First-principles data

Crystal & experiment & Functional & Average volume per atom [Å^3/atom] \\
\hline
A15 niobium & Nb (Im-3m): volume 18.56 Å³/atom (diffraction) & r2SCAN meta-GGA & 18 \\